Formula, Symmetry, System, experimental value, Functional, Remark, Result
InKCl4, I4_1/a, -, -, HSE06 hybrid DFT, -, calculated bandgap energy 5.00 eV
GeO5S, C2/c, element: O, -, "r²SCAN, with a core hole", -, average O 1s core-electron binding energy (CEBE) in the core-hole approach 529.73 eV; site-to-site spread in O 1s binding energy (max − min) 1.81 eV
Pa3NaO8, Cmmm, -, -, HSE06 hybrid DFT, -, calculated bandgap energy 4.52 eV
zinc blende beryllium telluride, -, -, -, "r²SCAN's harmonic phonons, and in part a learned potential's expansion of a structure that it relaxed and DFT didn't", -, "zero-point renormalization of the band gap (r2SCAN phonons) -82 meV; vibrational correction to the static bandgap at 300 K from r2SCAN lattice dynamics -128 meV; rate of band-gap change with temperature around 300 K, using r2SCAN lattice dynamics -0.250 meV/K"
TiCuS2, P6_3mc, -, -, r²SCAN+rVV10, -, average volume per atom 16.2 Å^3/atom
BiLaO2Se, I4mm, -, -, DD-r²SCANH with spin-orbit coupling, -, calculated bandgap energy 1.97 eV
Sr2Cu2I, R-3m, -, -, r2SCAN meta-GGA, -, average volume per atom 29.1 Å^3/atom
SrRaNH, R-3m, -, -, G0W0 with spin-orbit coupling, -, calculated bandgap energy 2.39 eV
SrTl3, Pm-3m, -, -, "PBEsol, Reuss's bound at 300 K", -, PBEsol Reuss bulk modulus KR at 300 K 31 GPa
MoAl4, Cm, -, -, r²SCAN+rVV10, -, calculated bandgap energy 0.00 eV
Hf4N5, C2/m, -, -, "r²SCAN, for the best-conducting or the mean polarisation", -, lowest plasmon energy (best-conducting or mean polarization) 15.94 eV
gallium(I) tetrachloroaluminate, I4_1/a, -, -, HSE06 hybrid DFT, -, calculated bandgap energy 5.26 eV
Ti2MgCaN4, R-3m, -, -, "r²SCAN, of the electrons alone, at long wavelengths", -, RI 3.242; linear birefringence 0.656
CaPd4In3, Im-3m, "wavelength: 633, thickness: 10", -, "PBE, from the optical spectrum", -, ħω_p (Drude) 6.64 eV
Tl2CaO2, R-3m, -, -, r²SCAN+rVV10, -, "electron DOS mass 2.20 m₀; electron effective mass in the lightest direction 0.59 m₀; largest principal value of the conduction-band effective mass tensor 2.52 m₀; energy of the next band above the CBM at the same k-point, relative to the CBM 0.64 eV; valence-band DOS effective mass 4.69 m₀; hole effective mass in the lightest direction 0.60 m₀"
SrMo2N2, P-3m1, -, -, GGA-PBEsol, -, average volume per atom 12.9 Å^3/atom
ThPtSn, F-43m, -, -, "r²SCAN, of the electrons alone", -, RI 4.684; linear birefringence 0.000
MoAgCsS4, I-4, -, -, r²SCAN+rVV10, -, pressure derivative of the average refractive index (dn/dP) 91.74 10⁻³ per GPa; highest photoelastic stress coefficient 140.55 per TPa; maximum acousto-optical figure of merit n⁶p²/(ρv³) for longitudinal sound waves 449.4 10⁻¹⁵ s³/kg; maximum n⁷p²/(ρv) for Brillouin scattering 3265.9 10⁻⁹ m² s/kg
Ir3Pd3Pt4H2, R-3m, -, -, r2SCAN meta-GGA, -, average volume per atom 12.7 Å^3/atom
Sb2Se2S, R-3m, -, "Sb2Se2S (alloy, Pnma): band gap 1.25 eV (nanostructure, optical absorption)", HSE06 hybrid DFT, -, calculated bandgap energy 0.31 eV
ZnCd2Rh5B2, P4/mbm, -, -, "a learned potential, quasi-harmonic to first order, on a structure that the potential relaxed and DFT didn't", -, average linear thermal expansion coefficient at 300 K (machine-learning potential) 9.9 10⁻⁶/K; average coefficient of linear thermal expansion between 300 and 1000 K from a machine-learned interatomic potential 10.6 10⁻⁶/K; Grüneisen parameter γ at 300 K (MLIP) 2.00; thermal pressure coefficient at 300 K from a machine-learning potential 5.69 MPa/K; a-axis CTE at 300 K (MLIP) 10.5 10⁻⁶/K; coefficient of thermal expansion in the b direction at 300 K calculated with a machine learning interatomic potential 10.5 10⁻⁶/K
Rb3VO4, I-42m, -, -, r2SCAN meta-GGA, or more, mh* along the heaviest direction 50 m₀
orthorhombic lithium magnesium nitride, -, -, "LiMgN (alloy, Fm-3m): band gap 3.2 eV (photoacoustic spectroscopy)", DD-r²SCANH, -, calculated bandgap energy 4.36 eV
lithium borohydride, Cmc2_1, -, LiBH4 (Pnma): formation enthalpy -190.8 kJ/mol (298 K), GGA-PBEsol, -, formation energy -0.32 eV atom⁻¹
Pb4MgCaH2, P4mm, -, -, r2SCAN meta-GGA, -, density ρ 8.26 g/cm3; E_hull (compound itself excluded from the hull) 92 meV atom⁻¹; atomisation energy per atom 2.68 eV atom⁻¹; DOS at EF 0.37 per eV per atom
Hg4Mg6Sr5P10, C2/m, -, -, "r²SCAN, averaged at 300 K", -, avg. mh* 0.46 m₀
ThSbN, I4/mmm, -, -, r²SCAN+rVV10, -, solar absorptance of a flat surface 45 %; plasmonic FOM (−Re ε/Im ε) at 633 nm 0.45; spectral reflectance at 633 nm 60 %
zinc blende indium antimonide, F-43m, -, "band gap 0.18 eV (sphalerite, at Γ)", r2SCAN meta-GGA, -, calculated bandgap energy 0.00 eV
Sn2La2SrAs4, P-3m1, -, -, r²SCAN+rVV10, -, density ρ 5.82 g/cm3; E_hull (compound itself excluded from the hull) 58 meV atom⁻¹; atomisation energy per atom 4.39 eV atom⁻¹; DOS at EF 0.02 per eV per atom
NaAgI2O6, P2_1/c, -, -, HSE06 hybrid DFT, -, calculated bandgap energy 4.16 eV
Ti2Hf4ScC, P-3m1, -, -, r2SCAN meta-GGA, -, average volume per atom 19.1 Å^3/atom
ZnCa2Ge2, P4/mbm, -, -, r2SCAN meta-GGA, -, density ρ 4.31 g/cm3; atomisation energy per atom 3.21 eV atom⁻¹; DOS at EF 0.313 per eV per atom